First-principles data

- W3Si4 (I4/mmm), (100) surface, 7.9 Å film: HSE06 (remark: doubtful: it includes the strain energy of another functional's geometry) E$_{surf}$ 3.20 J/m²
- sillimanite (Al$_{2}$O$_{5}$Si), arsenic at the oxygen position (As$_{O}$) (next to 1 Si), 1-in-20 replacement: HSE06 theoretical maximum bandgap in the neighbourhood of the Fermi energy 2.323 eV, theoretical HOMO-LUMO gap 1.525 eV, total magnetic moment per cell 1 μ_B, highest spin moment of any atom 0.349 μ_B [experiment: undoped Al2O5Si (Pnma): band gap 9.1 eV (single crystal, XPS valence edge plus core-level electron energy loss onset)]
- α-As$_{2}$Te$_{3}$, boron at the tellurium position (B$_{Te}$) (site 3 of 3), 1-in-18 replacement: vdW-DF2 (remark: doubtful: it includes the strain energy of another functional's geometry) ΔE$_{sub}$ 2.40 eV
- AsPb$_{3}$Zr$_{5}$ (P6$_{3}$/mcm): r2SCAN+SOC density of states N(E) averaged over approximately E$_{F}$ ± 0.4 eV 0.488 states/eV per atom
- CdI2-type Se$_{2}$Sn, cobalt at the tin position (Co$_{Sn}$), 1-in-9 replacement: HSE06 theoretical maximum bandgap in the neighbourhood of the Fermi energy 0.586 eV, theoretical HOMO-LUMO gap 0.258 eV, highest spin moment of any atom 0.403 μ_B [experiment: undoped Se2Sn (1T layered hexagonal (trigonal), P-3m1): band gap 1.0 eV (optical absorption)]
- AlSi$_{2}$Y(10$\bar{1}$1) surface (P$\bar{3}$m1), 10.1 Å thick layer: vdW-DF2 (remark: doubtful: it includes the strain energy of another functional's geometry) E$_{surf}$ 1.03 J/m²
- Co4Zn (I4/m): GGA-PBEsol single-crystal elastic constant C13 178.4 GPa, single-crystal elastic constant C33 269.0 GPa, single-crystal elastic constant C44 132.8 GPa, highest spin moment of any atom 1.539 μ_B, Poisson's ratio (Voigt–Reuss–Hill average) 0.319, polycrystalline longitudinal sound velocity 5.931 km s⁻¹
- CoNb$_{2}$(101) surface (I4/mcm), 7.7 Å thick layer: HSE06 density of states N(E) averaged over approximately E$_{F}$ ± 0.2 eV 0.728 states/eV per atom
- Co$_{2}$PtTe$_{6}$(10$\bar{1}$0) surface (P$\bar{3}$1m), 11.6 Å thick layer: GGA-PBEsol density of states N(E) averaged over approximately E$_{F}$ ± 0.2 eV 0.631 states/eV per atom
- Ir3B2 (Fdd2), (010) surface, 6.0 Å film: r2SCAN+SOC density of states N(E) averaged over approximately E$_{F}$ ± 0.2 eV 0.743 states/eV per atom
- AsS$_{2}$, neutral sulfur vacancy (V$_{S}$) (next to 2 As) in a sheet, in the sulfur-rich limit, using a cell of 30 atoms: PET-OMat-S (machine-learned potential) (remark: doubtful: it relaxed to a cell whose proportions differ from the given one's by over 8%) formation energy E$_{f}$ 0.75 eV
- P$_{2}$Se$_{3}$ (P2$_{1}$/c): r2SCAN+D3(BJ) average volume per atom 25.2 Å³ per atom
- Pt$_{3}$Si$_{2}$Sr (P6$_{3}$/mmc), gold at the platinum position (Au$_{Pt}$) (7-fold site), 1-in-18 replacement: mBEEF (remark: doubtful) density of states N(E) averaged over approximately E$_{F}$ ± 0.4 eV 0.367 states/eV per atom
- C$_{2}$Hf$_{2}$NTa(11$\bar{2}$0) surface (P3m1), 6.4 Å thick layer: HSE12s theoretical energy band gap 0.00 eV
- LiO$_{2}$RbZn (C2/m): N12-SX theoretical maximum bandgap in the neighbourhood of the Fermi energy 3.929 eV, theoretical HOMO-LUMO gap 3.929 eV
- CaPd$_{3}$Sb$_{4}$Sr$_{2}$ (P$\bar{4}$m2), neutral strontium vacancy (V$_{Sr}$), simulation box of 30 atoms: r²SCAN average outward displacement of the defect's nearest neighbors 0.072 angstrom, maximum change in position of a host atom 0.850 angstrom
- Mo$_{2}$V$_{3}$W$_{3}$ (Immm): r²SCAN cell parameter a 3.092 angstrom, lattice constant b 4.378 angstrom, c-axis lattice parameter 17.41 angstrom, ρ 12.63 g/cc, mean nearest-neighbor separation 2.655 angstrom, minimum distance between any two atoms 2.647 angstrom
- Mg$_{2}$O$_{4}$Si (P$\bar{3}$m1), ruthenium at the magnesium position (Ru$_{Mg}$) (site 1 of 2), 1-in-8 replacement: HSE06 theoretical maximum bandgap in the neighbourhood of the Fermi energy 3.405 eV, theoretical HOMO-LUMO gap 3.405 eV [experiment: undoped Mg2O4Si (forsterite, Pnma): band gap 8.4 eV (single crystal)]
- In6GaAs7 (R3m): PBEsol+D3 theoretical HOMO-LUMO gap 0.000 eV
- LiAuHg4In2S8 (Pm): HSE06 (remark: doubtful: the cell and its end members may not have kept one structure) ΔE$_{mix}$ vs. Pmn21 LiHg$_{2}$InS$_{4}$ and Pmn21 AuHg$_{2}$InS$_{4}$ 1.250 meV atom⁻¹
- CTAS (Al$_{3}$Ca$_{3}$O$_{14}$Si$_{2}$Ta), neutral calcium vacancy (V$_{Ca}$), 46 atoms per supercell, pure elements as reference: HSE06 (remark: doubtful: it includes the strain energy of another functional's geometry) formation energy E$_{f}$ 11.41 eV
- PoSn(110) surface (F$\bar{4}$3m), 12.7 Å thick layer: GGA-PBEsol electron affinity (EA) 4.36 eV
- Ge$_{2}$NbSi$_{4}$W$_{2}$(110) surface (I4mm), 9.2 Å thick layer: BLYP density of states N(E) averaged over approximately E$_{F}$ ± 0.2 eV 0.596 states/eV per atom
- Co$_{2}$PtY$_{5}$ (Fmmm), neutral platinum vacancy (V$_{Pt}$), simulation box of 32 atoms: r²SCAN density of states N(E) averaged over approximately E$_{F}$ ± 0.4 eV 0.936 states/eV per atom
- Hg$_{3}$S$_{8}$Zn$_{5}$ (Pm), neutral mercury antisite on the zinc site (Hg$_{Zn}$) (site 2 of 5), simulation box of 32 atoms: DD-RSH-CAM theoretical maximum bandgap in the neighbourhood of the Fermi energy 2.197 eV, theoretical HOMO-LUMO gap 2.197 eV
- Al$_{3}$InSe$_{10}$ (P1): HSE06+D3 average volume per atom 26.6 Å³ per atom
- Ba3Au (Cmcm): r2SCAN+rVV10 formation enthalpy -0.38 eV per atom
- GeNiPd(10$\bar{1}$0) surface (P$\bar{6}$2m), 5.4 Å thick layer: r²SCAN density of states N(E) averaged over approximately E$_{F}$ ± 0.2 eV 0.468 states/eV per atom
- ErSeO3Cl (Pnma), (010) surface, 6.9 Å film: SevenNet-l3i5 (machine-learned potential) E$_{surf}$ 0.32 J/m²
- AuHS (Aem2), neutral sulfur antisite on the gold site (S$_{Au}$), simulation box of 48 atoms: r2SCAN+D3(BJ) (remark: doubtful) total magnetic moment per cell 0.223 μ_B, highest spin moment of any atom 0.077 μ_B
- CaH$_{6}$N$_{3}$Rb (C2/c), neutral hydrogen vacancy (V$_{H}$) (site 2 of 3), simulation box of 44 atoms: HSE06 (remark: doubtful) theoretical maximum bandgap in the neighbourhood of the Fermi energy 2.521 eV
- LTO CuLa$_{2}$O$_{4}$, cadmium at the lanthanum position (Cd$_{La}$), 1-in-8 replacement: r²SCAN cell parameter a 5.311 angstrom, lattice constant b 13.15 angstrom, c-axis lattice parameter 5.331 angstrom, average nearest-neighbor distance at the 8-coordinate dopant site 2.621 angstrom, volume change per atom -2.295 %